Computed values

* CuPt-ordered InGaP2 (R3m): HSE06@PBE computed largest energy gap near the Fermi level 1.628 eV, computed energy gap between occupied and unoccupied states 1.628 eV; vs experimental value: band gap 1.8 eV (spontaneously ordered sample, approximate value)
* BaSrNiWO6 (F-43m), Cs substituting for Ba, 1 in 4: DFT (PBEsol) (remark: doubtful) computed largest energy gap near the Fermi level 0.597 eV
* In2AlP3 (I-4m2): DFT (PBEsol) computed largest energy gap near the Fermi level 1.263 eV, computed energy gap between occupied and unoccupied states 1.263 eV
* Mg5ZnO6 (P31m): DFT (PBEsol) computed largest energy gap near the Fermi level 2.914 eV, computed energy gap between occupied and unoccupied states 2.914 eV
* Sb6SeTe8 (P1), neutral missing Sb atom (V(Sb)) (site 1 of 6), 30-atom supercell: HSE06 hybrid DFT computed largest energy gap near the Fermi level 0.663 eV, computed energy gap between occupied and unoccupied states 0.000 eV
* antimony selenide iodide (SbSeI) (Pnma), neutral missing Se atom (V(Se)), 24-atom supercell: PBE+D3(BJ) computed largest energy gap near the Fermi level 1.256 eV, computed energy gap between occupied and unoccupied states 1.256 eV; vs experimental value: undoped SbSeI (Pnma): band gap 1.7 eV
* HfSnS2Se2 (P3m1), neutral Se-on-S antisite defect (Se(S)) (next to 3 Sn), 24-atom supercell: DFT-LDA computed largest energy gap near the Fermi level 0.422 eV, computed energy gap between occupied and unoccupied states 0.422 eV
* ZnSn3O4 (I4mm): r²SCAN+D3(BJ) computed largest energy gap near the Fermi level 1.520 eV, computed energy gap between occupied and unoccupied states 1.520 eV
* GeSi3 (P3m1): GFN1-xTB (tight binding) computed largest energy gap near the Fermi level 0.261 eV, computed energy gap between occupied and unoccupied states 0.261 eV
* Al2TaNbO8 (P1): DFT (PBE) computed largest energy gap near the Fermi level 3.669 eV, computed energy gap between occupied and unoccupied states 3.669 eV
* potassium chloroplatinite (K2PtCl4) (P4/mmm), Pd replacing Pt (Pd(Pt)), sublattice concentration 1/4: DFT (PBEsol) computed largest energy gap near the Fermi level 1.481 eV, computed energy gap between occupied and unoccupied states 1.481 eV
* GeSi7 (R3m), neutral Li interstitial defect (Li(i)), biaxially strained by +1% in the (0001) plane ({111} in cubic notation), cell of 32 atoms: optB88-vdW computed largest energy gap near the Fermi level 0.662 eV, computed energy gap between occupied and unoccupied states 0.000 eV
* ZrO2 (P-3m1), N substituting for O, 16.7% N: HSE06@PBE computed largest energy gap near the Fermi level 2.569 eV, computed energy gap between occupied and unoccupied states 1.663 eV, total spin moment per cell 1 μ_B, largest atomic spin magnetic moment 0.266 μ_B; vs experimental value: undoped ZrO2 (phase not stated): band gap 5.8 eV
* germanium(IV) nitride (Ge3N4) (I-43d): DFT (PBEsol) computed largest energy gap near the Fermi level 1.878 eV, computed energy gap between occupied and unoccupied states 1.878 eV
* AlPb2TaO6 (Pmm2), neutral missing O atom (V(O)) (site 2 of 5), 40-atom supercell: DFT-LDA computed largest energy gap near the Fermi level 1.224 eV, computed energy gap between occupied and unoccupied states 0.000 eV
* wurtzite AlN (P63mc): DFT (PBEsol) computed largest energy gap near the Fermi level 3.971 eV, computed energy gap between occupied and unoccupied states 3.971 eV; vs experimental value: band gap 6.2 eV (wurtzite, 298 K)
* Sb4S4BrI3 (Pm), neutral S vacancy (site 3 of 4), 24-atom cell: PBE+D3(BJ) computed largest energy gap near the Fermi level 1.424 eV, computed energy gap between occupied and unoccupied states 1.424 eV
* MgZnO2 (P3m1): PBE0@PBE computed largest energy gap near the Fermi level 4.342 eV, computed energy gap between occupied and unoccupied states 4.342 eV; vs experimental value: Mg0.5Zn0.5O (alloy): band gap 4.5 eV (film)
* GeSi5N8 (Pm), neutral Ge-on-Si antisite (site 4 of 5), 28-atom cell: HSE06@PBE computed largest energy gap near the Fermi level 5.500 eV, computed energy gap between occupied and unoccupied states 5.500 eV
* cubic SrTiO3 (Pm-3m): DFT (PBEsol) computed largest energy gap near the Fermi level 1.783 eV, computed energy gap between occupied and unoccupied states 1.783 eV; vs experimental value: band gap 3.3 eV (perovskite)
* Ba2ZrTiO6 (P4mm): r²SCAN+D3(BJ)-ATM computed largest energy gap near the Fermi level 2.870 eV, computed energy gap between occupied and unoccupied states 2.870 eV; vs experimental value: Ba2ZrTiO6 (alloy, Pm-3m): band gap 3.3 eV (diffuse reflectance)
* Ge3Si3N8 (P-6): DFT (PBE) computed largest energy gap near the Fermi level 3.245 eV, computed energy gap between occupied and unoccupied states 3.245 eV
* In2AlAs3 (I-4m2): HSE03 computed largest energy gap near the Fermi level 0.756 eV, computed energy gap between occupied and unoccupied states 0.756 eV
* aluminium oxide (Al2O3) (Pbcn), neutral missing O atom (V(O)) (site 2 of 2), 40-atom supercell: DFT (PBE) computed largest energy gap near the Fermi level 3.329 eV, computed energy gap between occupied and unoccupied states 3.329 eV; vs experimental value: undoped Al2O3 (phase not stated): band gap 8.8 eV